Crystal, Space group, System, Theory, Result, measured
C3GeSi8, P3m1, "neutral missing silicon atom (site 8 of 8), simulation box of 36 atoms", PBE, average DOS within approximately ±0.4 eV of the Fermi level 0.195 states/eV per atom, -
BP, P63/mmc, "2D sheet, 4L", PBE, calculated band gap 0.21 eV, bulk BP (F-43m): band gap = 2.0 eV (300 K)